Calculated properties

EAM (force field) run on AlZr2Ti [#166], uniaxially strained by +1.6% along [11-20] finished: cell volume per atom = 20.6 Å^3/atom
GGA-PBEsol run on SnPbSeTe [#160] finished: cell volume per atom = 29.7 Å^3/atom
rigid-ion Morse (force field) run on MgZn3O4 [Pmm2], +1.5% biaxial strain in the (001) plane finished: cell volume per atom = 11.8 Å^3/atom
r²SCAN run on SnSiGe2 [#156] finished: cell volume per atom = 25.0 Å^3/atom
GGA-PBE run on InSb-I finished: cell volume per atom = 36.5 Å^3/atom [experiment: volume = 34.12 Å³/atom (diffraction)]
GGA-PBE run on high tridymite (SiO2), (11-20) biaxial strain, ε = -1% finished: cell volume per atom = 17.4 Å^3/atom [experiment: unstrained SiO2 (P63/mmc): volume = 15.23 Å³/atom (diffraction)]
PET-MAD-S 1.6 (machine-learned potential) run on Pt3Zn3SnSb [Pmm2], +1.5% biaxial strain in the (100) plane (remark: doubtful: it relaxed to a cell whose proportions differ from the given one's by over 8%) finished: cell volume per atom = 17.3 Å^3/atom
PET-OMAD-S (machine-learned potential) run on SnSi7 [#160], (0001) biaxial strain, ε = -1% finished: cell volume per atom = 21.3 Å^3/atom
PET-MAD-S 1.6 (machine-learned potential) run on Al2GaP3 [#156] finished: cell volume per atom = 20.4 Å^3/atom
GFN1-xTB (tight binding) run on InB5N6 [#38] (remark: doubtful: it relaxed to a cell whose proportions differ from the given one's by over 8%) finished: cell volume per atom = 13.8 Å^3/atom
GGA-PBEsol run on Al4Ni2Ru2Mo [#156] finished: cell volume per atom = 15.4 Å^3/atom
CHGNet 0.3.0 (machine-learned potential) run on AlIn3P4 [#8], uniaxially strained by -0.8% along [001] finished: cell volume per atom = 24.5 Å^3/atom
r²SCAN run on Nb2CN [Pm] finished: cell volume per atom = 11.1 Å^3/atom
GGA-PBEsol run on hcp Os finished: cell volume per atom = 13.9 Å^3/atom [experiment: volume = 13.98 Å³/atom (diffraction)]
GGA-PBEsol run on NbTi3O8 [C2/m] finished: cell volume per atom = 10.7 Å^3/atom
GGA-PBEsol run on CuLaSrO4 [#107] finished: cell volume per atom = 12.9 Å^3/atom
PET-OMat-S+D3(BJ) (machine-learned potential) run on trigonal Te finished: cell volume per atom = 32.7 Å^3/atom [experiment: volume = 33.99 Å³/atom (diffraction)]
GGA-PBE run on NiCuAl [P3m1] finished: cell volume per atom = 12.6 Å^3/atom
r²SCAN run on tausonite (TiSrO3), (001) biaxial strain, ε = -2% finished: cell volume per atom = 11.7 Å^3/atom [experiment: unstrained TiSrO3 (Pm-3m): volume = 11.91 Å³/atom (diffraction)]
rev-vdW-DF2 run on In3B5N8 [#25] finished: cell volume per atom = 11.6 Å^3/atom
MACE-MPA-0 (machine-learned potential) run on FeCr2O4 [Fd-3m] finished: cell volume per atom = 11.1 Å^3/atom [experiment: volume = 10.50 Å³/atom (diffraction)]
PET-OMat-S (machine-learned potential) run on simple cubic Bi finished: cell volume per atom = 35.3 Å^3/atom [experiment: Bi (R-3m): volume = 35.38 Å³/atom (diffraction)]
GGA-PBE run on CrB-type CaSi finished: cell volume per atom = 23.7 Å^3/atom [experiment: volume = 24.22 Å³/atom (diffraction)]
r2SCAN+D3(BJ) run on AlB3As4 [#44], at 3 GPa finished: cell volume per atom = 15.3 Å^3/atom